DFT results

According to PET-MAD corrected by r²SCAN+rVV10, by classical dynamics, TaBa3F11 [#36] (element: F, temperature: 800, vacancies: 0) (remark: an upper limit) has a log Dtr (or upper bound) for F in the ideal lattice from DFT-corrected MLIP MD at T = 800 K of -6.98 cm²/s and a log σ_ion (or upper bound) for F in the ideal lattice at T = 800 K of -2.45 log₁₀ of S/cm.

According to r²SCAN, Co3MnWTiGe3 [#31] has a calculated energy band gap of 0.00 eV.

At the r²SCAN level, AlGa4Mn [#140] shows a max. atomic moment of 2.76 Bohr magnetons, a magnetization of 0.00 T, a magnitude of the spin polarisation of the Fermi-level density of states of 0.00 % and an energetic preference for ferromagnetism over the lowest-lying alternative ordering of -39 meV per magnetic atom.

At the r²SCAN+rVV10 level, Cd10P2O4S9F4 [I-4] shows a theoretical density of 4.44 g/cm3, a decomposition energy ΔEd (compound minus competing phases) of 38 meV per atom and an E_coh per atom of 3.57 eV atom⁻¹.

According to r²SCAN, the (101) facet of AlK2H5 [#123] has a surface formation energy of 0.29 J/m2.

According to r²SCAN+U, YMnO3 [P63cm] (remark: the magnetic order is undecided) has a max. atomic moment of 3.27 Bohr magnetons, a magnetization of 0.25 T and an energetic preference for ferromagnetism over the lowest-lying alternative ordering of -15 meV per magnetic atom. As measured, YMnO3 (P63cm) has an ordered moment of 3.3 μB (for Mn, 10 K, neutron powder diffraction). As measured, YMnO3 (hexagonal, P63cm) has a saturation moment per atom of 0.04 μB (in a saturating field, average per Mn over oxygen-deficient strained film on Al2O3 with coexisting ferromagnetic and antiferromagnetic regions, SQUID magnetometry).

According to HSE06+D3, InO2H2F [#31] has a volume per atom of 10.4 Å³/atom.

According to r²SCAN, TaTi4C5 [#87] has a net spin moment of 0.00 Bohr magnetons per atom.

According to r²SCAN, PtGa [Pnma] has a volume per atom of 16.7 Å³/atom.

At the r²SCAN level, the (100) facet of cubic BiKO3 [#201] shows an electron work function of 5.01 eV.

According to a learned potential, on slabs that it relaxed and DFT didn't, Ta8SbSe [#25] has an area-weighted surface energy of the Wulff shape (MLIP-relaxed slabs, no DFT relaxation) of 1.51 J/m2, a Wulff area fraction of the main facet family from slabs relaxed with a machine-learning potential but not with DFT of 51 %, a flatness of the Wulff construction from slabs optimized with a machine-learned interatomic potential and not with DFT of 2.28, a Wulff shape elongation (MLIP-relaxed slabs, no DFT relaxation) of 1.04 and a sphericity of the equilibrium crystal shape from slabs relaxed with a machine-learning potential rather than DFT of 0.82.

At the r²SCAN level, Ti3Be2O8 [#64] shows a bulk elastic modulus of 181 GPa.

According to GGA-PBEsol, Sn5In12Te12 [#217] has a net spin moment of 0.00 Bohr magnetons per atom.

At the r²SCAN level, MgTi2N3 [Immm] shows a volume per atom of 9.6 Å³/atom.

At the r²SCAN+rVV10 level, Mg20Sb13 [#12] shows a bulk elastic modulus of 28 GPa.

According to r²SCAN, Ru2ZrB2 [#70] has a theoretical density of 7.79 g/cm3, an E_coh per atom of 6.60 eV atom⁻¹ and an electronic density of states at the Fermi level N(EF) of 0.394 per eV per atom.